{"formula": "Ba1 Cu1 Sb1 Se3", "sg": "No. 9", "xc": "hybrid DFT (HSE06)", "ΔEf [eV per atom]": -1.0}
{"formula": "Al2 Sn1 Te4", "sg": "No. 166", "case": "element: Te", "xc": "r2SCAN, with a core hole", "mean EB(Te 3d5/2) with the core hole included [eV]": 572.79, "span of 3d5/2 XPS binding energies over all tellurium sites [eV]": 1.21}
{"formula": "MgBeF4", "sg": "Cmcm", "xc": "DFT (r2SCAN)", "theoretical density [g/cm³]": 2.87, "formation energy ΔEcp relative to the most competing phases [meV atom⁻¹]": 35, "cohesive energy per atom [eV per atom]": 5.14}
{"formula": "Ge1 In1 Li1 Te4", "sg": "No. 7", "xc": "r2SCAN+rVV10", "magnetization M [μ_B/atom]": 0.0}
{"formula": "Br2 Sr7 Tl6", "sg": "No. 139", "xc": "r2SCAN+rVV10", "theoretical density [g/cm³]": 6.89, "cohesive energy per atom [eV per atom]": 2.92, "N(EF) [per eV per atom]": 0.37}
{"formula": "RbCo2P2", "sg": "I4/mmm", "xc": "r2SCAN+rVV10", "ΔEf [eV per atom]": -0.6}
{"formula": "Ga1 Rh1 Th1", "sg": "No. 189", "xc": "DFT (r2SCAN)", "lowest principal value of ρe-ph at room temperature from the r2SCAN functional [μΩ cm]": 36.98, "resistivity ratio of the least conductive to the most conductive direction at the r2SCAN level": 1.63, "phonon-limited resistivity at 77 K from the Ziman formula (r2SCAN) [μΩ cm]": 9.75, "temperature coefficient of the phonon-limited resistivity at room temperature in r2SCAN [% per K]": 0.35, "electron momentum relaxation time at room temperature (Drude model) [fs]": 8.8, "r2SCAN plasma frequency [eV]": 3.34}
{"formula": "Al1 Na1 O6 Si2", "sg": "No. 96", "measured": "Al1 Na1 O6 Si2 (jadeite, C2/c): density = 3.347 g/cm³ (X-ray density)", "xc": "DFT (r2SCAN)", "theoretical density [g/cm³]": 2.54, "formation energy ΔEcp relative to the most competing phases [meV atom⁻¹]": 27, "cohesive energy per atom [eV per atom]": 6.08}
{"formula": "Y2PaC2H3", "sg": "No. 166", "xc": "PBEsol, quasi-harmonic to first order", "PBEsol coefficient of linear thermal expansion (CLTE) at room temperature, averaged over the three axes [10⁻⁶/K]": 9.3, "linear thermal expansivity α averaged from 300 K to 1000 K using the PBEsol functional [10⁻⁶/K]": 11.6, "average Grüneisen parameter at room temperature (PBEsol)": 1.74}
{"formula": "famatinite Cu3SbS4", "sg": "No. 121", "measured": "band gap = 0.9 eV (tetragonal famatinite, ceramic, 300 K, diffuse reflectance), density = 4.635 g/cm³ (famatinite, 300 K)", "xc": "hybrid DFT (HSE06)", "computed minimum direct band gap [eV]": 0.83, "theoretical density [g/cm³]": 4.64, "formation energy ΔEcp relative to the most competing phases [meV atom⁻¹]": -39}
{"formula": "Zr2B2N", "sg": "R-3m", "xc": "DFT (r2SCAN)", "ΔEf [eV per atom]": -1.4}
{"formula": "ZrTaTe6", "sg": "P-1", "xc": "DFT (r2SCAN)", "ΔEf [eV per atom]": -0.6}
{"formula": "I6 K4 Mg1", "sg": "No. 229", "xc": "r2SCAN+rVV10", "theoretical density [g/cm³]": 3.23, "formation energy ΔEcp relative to the most competing phases [meV atom⁻¹]": 58, "cohesive energy per atom [eV per atom]": 2.80}
{"formula": "KNi2Ge2", "sg": "I4/mmm", "xc": "DFT (r2SCAN)", "magnetization M [μ_B/atom]": 0.0}
{"formula": "Be1 F2", "sg": "No. 186", "xc": "r2SCAN+rVV10", "magnetization M [μ_B/atom]": 0.0}
{"formula": "C1 O2 Th2", "sg": "No. 164", "xc": "DFT (r2SCAN)", "theoretical density [g/cm³]": 10.11, "formation energy ΔEcp relative to the most competing phases [meV atom⁻¹]": 47, "cohesive energy per atom [eV per atom]": 7.68}
{"formula": "Br4 Cl2 Mg1 Zr1", "sg": "No. 5", "xc": "an independent-particle absorption spectrum (r2SCAN+rVV10, shifted to G0W0's gap)", "optical birefringence at 230 nm": 0.309, "refractive index at a wavelength of 230 nm": 2.61, "computed absorption onset relative to the band gap [eV]": 0.07}
{"formula": "KTaB2O6", "sg": "Pmc21", "xc": "DFT (PBEsol)", "theoretical density [g/cm³]": 4.09}
{"formula": "Ge1 Si1", "sg": "No. 187", "xc": "DFT (r2SCAN)", "me* [mₑ]": 0.38}
{"formula": "B24 C1 Mg2", "sg": "No. 118", "xc": "r2SCAN, of the electrons alone, at long wavelengths", "refractive index": 2.796, "n_max − n_min": 0.037}
{"formula": "Hf6 Ni1 Si2", "sg": "No. 189", "xc": "DFT (r2SCAN)", "magnetization M [μ_B/atom]": 0.0}
{"formula": "LaRuN2", "sg": "P4/mmm", "xc": "PBEsol with the coupling to phonons", "electronic heat capacity coefficient γel [mJ/(mol K²)]": 7.17}
{"formula": "orthorhombic perovskite ErAlO3", "xc": "r2SCAN, of the electrons alone, at long wavelengths", "refractive index": 1.945, "n_max − n_min": 0.035}
{"formula": "Ba2 N3 Ta1", "sg": "No. 15", "xc": "r2SCAN+rVV10 with independent particles and HSE06's gap, at long wavelengths", "long-wavelength birefringence in the independent-particle approximation": 0.062, "zero-frequency IPA refractive index n(0)": 2.38}